{"formula": "NbV2W9", "sg": "Immm", "xc": "PET-MAD-S 1.6 (machine-learned potential)", "formation energy from the elements [eV per atom]": -0.07}
{"formula": "ScIn3Al4N8", "sg": "C2", "case": "neutral Sc-on-In antisite (site 2 of 2), 32-atom cell", "xc": "DFT-PBEsol", "computed widest band gap in the vicinity of the Fermi level [eV]": 2.146, "computed energy separation between the highest filled and lowest empty states [eV]": 2.146}
{"formula": "(101̄1)-oriented MgIn₆Sn₂ surface", "sg": "P3̄m1", "case": "slab thickness = 8.2 Å", "xc": "LDA (VWN)", "remark": "doubtful", "DOS within ~0.2 eV of EF [states/eV per atom]": 0.430}
{"formula": "(112̄0)-oriented BaSrIrGa surface", "sg": "R3m", "case": "slab thickness = 6.5 Å", "xc": "DFT (r2SCAN)", "nearest-neighbor distance averaged over all atoms [Å]": 2.758, "height difference between the highest and lowest nuclei in the film [Å]": 5.224, "min. internuclear distance [Å]": 2.411}
{"formula": "beta-GaSe", "sg": "P6₃/mmc", "case": "substitutional niobium on the gallium site, 1 of 16 replaced", "xc": "MACE-MPA-0+D3(BJ) (machine-learned potential)", "substitution energy [eV]": 1.77}
{"formula": "BaAlBO3F2", "sg": "P-62c", "case": "As substituting for O, 1 in 18", "measured": "undoped BaAlBO3F2 (P-62c): optical gap = 7.52 eV (UV absorption edge)", "xc": "RS-DDH", "remark": "doubtful", "computed widest band gap in the vicinity of the Fermi level [eV]": 4.022}
{"formula": "Cu₄CrSe₄", "sg": "I4̄2m", "case": "neutral copper-on-chromium antisite, 36-atom simulation cell", "xc": "DFT-PBEsol", "DOS within ~0.4 eV of EF [states/eV per atom]": 0.471, "near-EF spin polarization [%]": 53.07, "net spin magnetic moment per cell [μB]": 4.254, "maximum local spin moment [μB]": 2.068}
{"formula": "orthorhombic MgSiN₂", "sg": "Pna2₁", "case": "substitutional gold on the silicon site, with 6.25% gold", "measured": "undoped MgSiN2 (wurtzite-type superstructure, orthorhombic, Pna21): band gap = 5.6 eV (powder, X-ray absorption and emission spectroscopy)", "xc": "DD-r2SCANH", "computed widest band gap in the vicinity of the Fermi level [eV]": 2.690, "computed energy separation between the highest filled and lowest empty states [eV]": 2.688, "net spin magnetic moment per cell [μB]": 3, "maximum local spin moment [μB]": 0.743}
{"formula": "(100)-oriented ZrTaW₂C₄ surface", "sg": "P2₁/m", "case": "slab thickness = 11.9 Å", "xc": "r2SCAN+SOC", "computed band gap Eg [eV]": 0.00}
{"formula": "(101)-oriented Ta₄VMn₅ surface", "sg": "P4/mmm", "case": "slab thickness = 8.8 Å", "xc": "DFT-PBEsol", "E_surf [J m-2]": 3.72}
{"formula": "Ca₂Pt₇GaP₃", "sg": "F222", "case": "substitutional sulfur on the phosphorus site (4-fold site), 1 of 12 replaced", "xc": "r2SCAN+SOC", "DOS within ~0.4 eV of EF [states/eV per atom]": 0.301}
{"formula": "(010)-oriented Au₃Sn₂Bi surface", "sg": "P2₁/m", "case": "slab thickness = 6.3 Å", "xc": "WC", "remark": "doubtful", "DOS within ~0.2 eV of EF [states/eV per atom]": 0.428}